Computed values

| Compound | Symmetry | Case | Method | Remark | Calculated electronic band gap [eV] | measured |
|---|---|---|---|---|---|---|
| Rb2SnTeO6 | R3 | - | r2SCAN | - | 3.19 | - |
| Sn3GeS8 | P1 | - | DD-PBE0 | - | 3.05 | - |
| IrPd2Al4 | Cmmm | - | r2SCAN+SOC | - | 0.00 | - |
| Mg5Ga | R32 | - | HISS | - | 0.00 | - |
| CuAu-type InCuTe2 | - | - | TPSS | doubtful: the gap is so narrow that the bands may be crossed or inverted | 0.08 | InCuTe2 (I-42d): band gap = 0.95 eV |
| CaZn3Bi2N6 | P1 | - | WC | - | 0.00 | - |
| LiS | P-1 | on the lattice of LiSe | HSE06 | - | 2.99 | - |
| NaScTe2 | P63/mmc | - | HSEsol | - | 1.26 | NaScTe2 (R-3m): band gap = 1.2 eV (powder, optical absorption) |
| HfVI6 | C2/m | (0001) in-plane biaxial strain of -0.75% | HSE06+D3(BJ) | - | 2.42 | - |
| Al5As4Sb | R3m | - | HSE06 | - | 1.22 | - |
| BSeF | R3m | - | HSE06+D3(BJ) | - | 4.10 | - |
| Al3GaTe4 | Pm-3m | - | HISS | - | 0.00 | - |
| ScAl3C3 | P63/mmc | - | r2SCAN0 | - | 1.59 | - |
| Al3B2As5 | Imm2 | -3% biaxial strain in the (100) plane | LMBJ | - | 1.14 | - |
| LaTeO3F | P-1 | +1% uniaxial strain along [100], other dimensions held | LDA | - | 3.76 | - |
| Ba2SCl2 | P-3m1 | - | optB88-vdW | - | 3.56 | - |
| Sc2PdZn | Immm | - | HSE06 | - | 0.00 | - |
| Ba3P2O8 | R-3m | - | DD-RSH-CAM | - | 9.22 | - |
| ZrAl2Ga | I4/mmm | - | HSE06 | - | 0.00 | - |
| LaTeI | P4/nmm | - | HSE06 | - | 1.23 | - |
| Mg3TaN3 | Cmcm | (100) in-plane biaxial strain of +1% | HSE12 | - | 0.23 | - |
| Zn7S2Se2Te3 | R3m | - | HISS+SOC | - | 1.36 | - |
| RuPt | Pmma | lattice parameters set to FePt values | PBEsol | - | 0.00 | - |
| Pd4AgAu3 | R-3m | - | r2SCAN+rVV10 | - | 0.00 | - |
| RbBrF2 | P63/mmc | - | HISS | - | 5.52 | - |
| Rb2PdOSe | Imm2 | +5.4% shear strain between [010] and [001] | HSE06 | - | 2.23 | - |
| BaPb2N2 | P-3m1 | lattice parameters set to BaCd2N2 values | HSE06 | - | 0.52 | - |
| Zn3STe2 | P63mc | - | HSE06 | - | 1.33 | - |
| BaSrPdAg | Amm2 | (001) in-plane biaxial strain of +1% | MS1 | - | 0.00 | - |
| Ga4Al3P7 | R3m | - | TM | - | 1.40 | - |
| wurtzite MgTe | - | (0001) in-plane biaxial strain of -1.5% | PBEsol | - | 2.39 | unstrained MgTe (β, wurtzite, P63mc): band gap = 3.49 eV (direct) |
| InAl3N4 | Amm2 | (001) in-plane biaxial strain of +1.5% | r2SCAN | - | 2.44 | - |